DFT results

Compound & Space group & Case & Method & Remark & Result & measured \\
\hline
Ag$_{7}$Co & Fmmm & - & EAM (force field) & - & volume 16.4 Å³/atom & - \\
CaNi$_{2}$ & P6$_{3}$/mmc & Ni$_{\mathrm{Ca}}^{0}$ center, 36-atom cell & DFT-PBEsol & - & mean outward shift of the defect site's first shell of neighbours -0.077 Å; largest shift of a host atom 0.239 Å & - \\
As$_{8}$Pd$_{3}$Rh & R$\bar{3}$ & (0001) surface plane, 6.9 Å film & DFT-PBEsol & doubtful: the cells may differ in a second way, such as a distortion that only some of them made, so their differences needn't come from the stated change & work function 4.80 eV & - \\
La$_{2}$PdPt & R$\bar{3}$m & (11$\bar{2}$0) surface plane, 8.4 Å film & HISS & - & density of states within about 0.2 eV of the Fermi level 0.528 states/eV per atom & - \\
CdHgTe$_{4}$Zn$_{2}$ & Amm2 & V$_{\mathrm{Cd}}^{0}$ center, 32-atom cell & DFT-PBEsol & doubtful & net spin moment of the cell 0.287 μB; largest spin moment on one atom 0.038 μB & - \\
Co$_{4}$GeTa$_{7}$ & Immm & close pair & MACE-MPA-0 (machine-learned potential) & - & interaction energy of the pair (negative for attraction) 0.138 eV & - \\
CN$_{3}$S$_{3}$Sc$_{8}$ & R$\bar{3}$m & - & DFT-r2SCAN & - & density of states within about 0.4 eV of the Fermi level 0.344 states/eV per atom & - \\
Pt$_{3}$S$_{4}$SeTe & - & Se$_{\mathrm{S}}^{0}$ center (site 2 of 2) in a sheet, 36-atom cell & rev-vdW-DF2 & - & calculated widest gap near the Fermi level 1.478 eV; calculated gap between filled and empty levels 1.478 eV & - \\
BaO$_{5}$RhSr$_{2}$ & Immm & (010) surface plane, 11.9 Å film & DFT-HSE06 & - & density of states within about 0.2 eV of the Fermi level 0.059 states/eV per atom; spin polarisation near the Fermi level -100 %; largest spin moment on one atom 0.788 μB & - \\
Pt$_{4}$Si$_{3}$Sr$_{2}$ & C2 & Sr$_{\mathrm{Pt}}^{0}$ center (4-fold site), 36-atom cell & r²SCAN+SOC & doubtful: the cells may differ in a second way, such as a distortion that only some of them made, so their differences needn't come from the stated change & density of states within about 0.4 eV of the Fermi level 0.428 states/eV per atom & - \\
GaHfRh$_{2}$ & P4/mmm & Au$_{\mathrm{Rh}}$ center, 1 in 16 & DFT-HSE06 & - & density of states within about 0.4 eV of the Fermi level 0.377 states/eV per atom & - \\
Al$_{3}$Co$_{2}$Ti$_{3}$ & P$\bar{6}$2m & (10$\bar{1}$0) surface plane, 5.8 Å film & DFT-PBEsol & - & density of states within about 0.2 eV of the Fermi level 0.987 states/eV per atom & - \\
GaSn$_{2}$Ti$_{6}$ & P31m & H$_{\mathrm{i}}^{0}$ center, 27-atom cell, from the pure elements & DFT (LDA) & doubtful: it includes the strain energy of another functional's geometry & defect formation energy -1.13 eV & - \\
Nb3CoBi & P21/m & - & DFT-HSE06 & - & energy of formation 0.12 eV/atom & - \\
silicon disulfide & - & (010) thin film, about 12 Å thick, with Se for the outermost S & DFT (LDA) & - & ionization energy 6.07 eV & - \\
PdPbF6 & R-3 & O substituting for F, 1 in 24 & vdW-DF-cx & doubtful: it includes the strain energy of another functional's geometry & substitution energy 2.64 eV & - \\
Pt$_{3}$Ru$_{2}$ & R$\bar{3}$m & (10$\bar{1}$1) surface plane, 4.7 Å film & v2-sregTM & - & work function 5.23 eV & - \\
C$_{2}$GaSTi$_{4}$ & P$\bar{6}$m2 & - & PET-OMAD-S (machine-learned potential) & - & shear modulus (Hill average) 113.3 GPa; Young's modulus (Hill average) 272.4 GPa; elastic constant C11 295.7 GPa; elastic constant C12 82.15 GPa; elastic constant C13 85.34 GPa; elastic constant C33 275.2 GPa & - \\
MgPt$_{2}$Si$_{2}$ & C2/m & (010) surface plane, 13.7 Å film & DFT-HSE06 & doubtful: it includes the strain energy of another functional's geometry & surface energy 2.07 J/m2 & - \\
B$_{2}$CoNb & Pnma & (010) surface plane, 4.7 Å film & DFT-r2SCAN & - & density of states within about 0.2 eV of the Fermi level 0.738 states/eV per atom & - \\
cadmium indium selenide & I$\bar{4}$2m & - & DFT-r2SCAN & - & calculated widest gap near the Fermi level 1.284 eV; calculated gap between filled and empty levels 1.284 eV & CdIn2Se4 (P-42m): band gap = 1.55 eV (photocurrent spectral response in a photoelectrochemical cell) \\
LaPdZn & Pnma & - & DFT-r2SCAN & - & lattice constant a 7.153 Å; lattice constant b 4.488 Å; lattice constant c 8.031 Å & - \\
BaAgSi & Immm & neutral Ba vacancy, 24-atom cell, from the pure elements & TM & doubtful: it includes the strain energy of another functional's geometry & defect formation energy 3.50 eV & - \\
AlGaNi$_{8}$V$_{2}$ & P$\bar{1}$ & - & PBEsol+DMFT & - & largest lasting moment of a d shell in the paramagnet 0.312 μB; largest instantaneous moment of a d shell 1.913 μB; mass enhancement of the quasiparticles 1.427 & - \\
chalcostibite CuSbS2 & Pnma & Ru substituting for Cu, 1 in 8 & DFT-PBEsol & doubtful & substitution energy 1.59 eV & - \\
Al$_{3}$Ga$_{3}$N$_{7}$Sc & R3m & - & DFT-PBEsol & - & elastic constant C13 84.86 GPa; elastic constant C33 554.1 GPa; elastic constant C44 139.7 GPa; Poisson's ratio (Hill average) 0.222 & - \\
Al$_{3}$Co$_{3}$GaIr & Pmmm & - & DFT-r2SCAN & - & density of states within about 0.4 eV of the Fermi level 0.329 states/eV per atom; spin polarisation near the Fermi level 42.96 %; shear modulus (Hill average) 104.1 GPa; Young's modulus (Hill average) 266.2 GPa; largest spin moment on one atom 0.412 μB; energy of mixing from Co3IrAl4 and Co3IrGa4 in the Pmmm structure -18.48 meV/atom & - \\
Al$_{4}$As$_{2}$InSb$_{3}$ & Cm & - & DFT-PBEsol & - & bulk modulus 57 GPa & - \\
Co$_{3}$Ti$_{4}$W & P4/mmm & - & BEEF-vdW & - & density of states within about 0.4 eV of the Fermi level 1.062 states/eV per atom & - \\
NiPtSc$_{2}$Se$_{7}$ & Imma & - & mBEEF & doubtful: it includes the strain energy of another functional's geometry & energy of mixing from Sc2Ni2Se7 and Sc2Pt2Se7 in the Fd-3m structure 4.653 meV/atom & - \\
CsH$_{4}$KPd & I$\bar{4}$m2 & (100) surface plane, 9.1 Å film & DFT-r2SCAN & - & electron affinity 1.54 eV & - \\
Pb$_{5}$SSe$_{2}$Te$_{2}$ & Immm & - & DFT-HSE06 & - & energy of formation -0.51 eV/atom & - \\